Calculated properties

At the DFT (PBE) level, ordered NiGe0.4Si0.6 (#123) shows a density of states within about 0.2 eV of the Fermi level of 0.340 states/eV per atom. At the r2SCAN+rVV10 level, Hf2Se6Sn (#164) shows an energy of formation of -1.18 eV per atom. At the DFT (PBE) level, AlBGaN3 (#156) shows a theoretical smallest direct gap of 3.162 eV. At the DFT (PBE) level, Ag2Pd (#71) shows a density of states at the Fermi level of 0.302 states/eV per atom and a mean Fermi velocity of 9.960 10⁵ m/s. At the DFT-LDA level, LiO2Sb (#156) shows a theoretical smallest direct gap of 0.539 eV. At the PBE+D3(BJ) level, ordered MoS0.25Se1.5Te0.25 (#6) (uniaxially strained by +3% along [010]) shows an energy relative to the unstrained cell of 8.572 meV/atom and a uniaxial stress, positive in tension of 4.514 GPa. At the DFT (PBEsol) level, ZrTaC2 (R-3m) (+1.2% uniaxial strain along [0001]) shows a mean transverse strain of -0.289 %. At the DFT (PBE) level, cubic Hf3N4 (I-43d) (+2% biaxial strain in the (111) plane) shows a hole mass (harmonic mean over directions) of 0.524 m_e and a mean in-plane stress, positive in tension of 5.629 GPa. At the DFT (PBEsol) level, SiP2O7 (silicon pyrophosphate) (#176) (+1.5% (0001) biaxial strain) (remark: without LO-TO splitting) shows a top optical phonon of 1256 cm⁻¹. When unstrained SiP2O7 (cubic, Pa-3) is measured, the highest zone-centre phonon is 1234 cm⁻¹ (polycrystal, Ag mode, Raman spectroscopy). According to AM05, CCrNW (#119) has a density of states within about 0.2 eV of the Fermi level of 0.660 states/eV per atom, a spin polarisation near the Fermi level of 20.99 % and a largest spin moment on one atom of 1.915 μB. According to DFT (PBEsol), ordered BaZr0.5Ti0.5S3 (#164) (-3.6% (11-20) biaxial strain) has a strain normal to the (11-20) plane of 2.403 %. At the DFT (PBEsol) level, Hf2MoN3 (I4/mmm) (remark: doubtful) shows a density of states within about 0.2 eV of the Fermi level of 0.405 states/eV per atom. According to DFT (PBEsol), MgMnTe4 (#14) has a volume of 24.3 Å³ per atom. At the DFT (PBE) level, In2LiRu (#225) shows a volume of 17.3 Å³ per atom. Measurements on it find a volume of 16.69 Å³/atom (diffraction). At the DFT (PBE) level, ε-Ag3Sn (Pmmn) shows a volume of 19.4 Å³ per atom. Experiment gives it a volume of 18.49 Å³/atom (diffraction). According to DFT (PBE), 4H-germanium ((0001) in-plane biaxial strain of +2.25%, no out-of-plane cell relaxation) has a mean distance to the nearest neighbour of 2.523 Å, a shortest distance from Ge to its first shell of neighbours of 2.509 Å and a longest distance from Ge to its first shell of neighbours of 2.540 Å.